DFT results

formula; space group; case; experimental value; theory; remark; formation energy per atom [eV atom⁻¹]
BiTeSe4; P-1; -; -; rVV10; -; -0.07
Ir3Ru; Pm-3m; -; -; HSE06; doubtful: it includes the strain energy of another functional's geometry; -0.02
Sn2Pt3NiLa4; Cm; -; -; MACE-MPA-0 (machine-learned potential); -; -0.96
Ti2Hf2N; Cmmm; -; -; r2SCAN; -; -0.82
AlSrBa2O; P4/mmm; -; -; LDA; -; -1.38
BaMgCuAs2; I-4m2; -; -; r2SCAN; -; -0.82
Si2CGe; Fmm2; -; -; r2SCAN; -; 0.35
AlPt2; Pnma; -; AlPt2 (Pmma): formation enthalpy = -264 kJ/mol (quoted from the de Boer 1988 and Pretorius 1991 compilations); r2SCAN; -; -0.91
Cd4RbP2As; R-3m; -; -; PBEsol; -; -0.19
KAuTe; P63/mmc; -; -; PBEsol; doubtful: it includes the strain energy of another functional's geometry; -0.58
CaOBr; C2/m; -; -; LDA; doubtful: it includes the strain energy of another functional's geometry; -2.32
Zr3RhCu2Al3; P-62m; -; -; r2SCAN; -; -0.65
Cd4SSeTe2; Amm2; -; -; r2SCAN; doubtful: it includes the strain energy of another functional's geometry; -0.64
WMnGa2O8; Cmmm; -; -; r2SCAN; -; -2.10
Ir3Co5Mo8; Fmm2; -; -; SevenNet-0 (machine-learned potential); -; -0.13
BaMgBiF; P4/nmm; -; -; PBEsol+D3; doubtful: it includes the strain energy of another functional's geometry; -2.02
Bi2InTi5; I4/mcm; -; -; OFR2; doubtful: it includes the strain energy of another functional's geometry; -0.22
IrZrAs; P-6m2; -; -; PBEsol; -; -0.88
Al4PtSi; R-3m; -; -; optB88-vdW; doubtful: it includes the strain energy of another functional's geometry; -0.50
V4NiCoSe8; P-1; -; -; MACE-MPA-0 (machine-learned potential); -; -0.59
Sn4Ni2Pd; R-3m; -; -; GAM; doubtful: it includes the strain energy of another functional's geometry; -0.17
Ag2CdP2S6; C2/c; -; -; r²SCAN+D4; doubtful: it includes the strain energy of another functional's geometry; -0.45
PtHf2Si2; P4/mbm; -; -; PBEsol; -; -1.01
In2Au3Pt; C2/m; -; -; LDA; doubtful: it includes the strain energy of another functional's geometry; -0.15
ZnCu5Mg4; P4/mmm; -; -; SevenNet-0 (machine-learned potential); -; -0.09
Zn2PBr; I-42d; -; -; PBEsol; -; -0.47
SnTiSe2Te2; P2/m; two-dimensional crystal, 1 layer; -; r²SCAN-L; doubtful: it includes the strain energy of another functional's geometry; -0.58
Hf3Si; Pm-3m; -; -; GAM; doubtful: it includes the strain energy of another functional's geometry; -0.33
Si4C3Ge; Pm; -; -; PET-OMat-S (machine-learned potential); -; 0.09
Mg2HgZn2Se5; I-4m2; -; -; PET-MAD-S 1.6 (machine-learned potential); -; -0.98
Ca5Mg; P-6m2; -; -; PBEsol; -; 0.03
Pd4MgAl3; Im-3m; -; -; HSE06; doubtful: it includes the strain energy of another functional's geometry; -1.02